Computed values

With HISS+SOC, we obtain for Sn2Mg2S3Se (space group Pmm2) a cell volume per atom of 28.7 Å³/atom. Calculations on Sr4SbTe2Cl (space group I4/mmm, tetragonal) (biaxial ε∥ = +1.2%, (100) plane) with TM yield a cell volume per atom of 36.1 Å³/atom. With r²SCAN, we obtain for Ca2TeF2 (space group I4/mmm, tetragonal) a cell volume per atom of 19.6 Å³/atom. Calculations on ordered Ba0.5Sr0.5Si2 (space group Immm, orthorhombic) with PET-OMat-S (machine-learned potential) yield a cell volume per atom of 24.3 Å³/atom. With MS1, we obtain for Li2RbCsCl4 (space group Amm2, orthorhombic) a cell volume per atom of 28.7 Å³/atom. Calculations on Cu2PdCoN (space group P4/mmm, tetragonal) with r²SCAN yield a cell volume per atom of 11.3 Å³/atom. Calculations on Cs4TlI4Cl (space group I4) (-1.6% uniaxial strain along [100]) with r²SCAN yield a cell volume per atom of 53.2 Å³/atom. Calculations on K2InI5 (space group C2) with AM05 yield a cell volume per atom of 52.0 Å³/atom. With r²SCAN, we obtain for Ga3In3Al2N8 (space group P3m1, trigonal) a cell volume per atom of 12.7 Å³/atom. Calculations on LiIn4I5 (space group R-3m, rhombohedral) with HISS+SOC yield a cell volume per atom of 39.4 Å³/atom. With HSE06, we obtain for Al3Cu2Rh (space group P-3m1, trigonal) a cell volume per atom of 13.2 Å³/atom. When MgPt3 (P4/mmm) is measured, the volume is 14.00 Å³/atom (diffraction). With HSE06, we obtain for MgPt3 (space group Pm-3m, cubic) a cell volume per atom of 15.0 Å³/atom.